First-principles data

Task: estimate the PBEsol0 result for AlN ([1-100] axis strained uniaxially by -1.2%).
Answer: computed band gap 6.31 eV
In the lab, unstrained AlN (wurtzite, P63mc) shows a band gap of 6.2 eV (298 K).

Q: What does PW91 give for TiWC (R3m)?
A: The computed band gap is 0.00 eV.

Q: What does GW (G0W0@PBEsol) give for cubic BaF2 (Fm-3m) (at 4 GPa)?
A: The computed band gap is 9.96 eV.
Experiment gives BaF2 (Fm-3m) at ambient pressure a band gap of 10.5 eV.

Q: What does DFT-PBEsol give for MgZnSe2 (R-3m) ([0001] axis strained uniaxially by -3.6%)?
A: The computed band gap is 0.22 eV.

Task: estimate the GW (G0W0@PBEsol) result for antifluorite Li2Se (Fm-3m) (at 6 GPa).
Answer: computed band gap 4.21 eV

Task: estimate the DFT-HSE06 result for wurtzite GeC (at p = 3 GPa).
Answer: computed band gap 3.29 eV

Task: estimate the HSE06+D3(BJ) result for antifluorite Li2O.
Answer: computed band gap 6.66 eV
Experimentally, Li2O (Fm-3m) has an optical gap of 6.6 eV (optical absorption).

Task: estimate the PBEsol+D3(BJ) result for 3R-CuGaO2.
Answer: computed band gap 0.86 eV
In the lab, it shows a band gap of 2.55 eV (powder, optical absorption).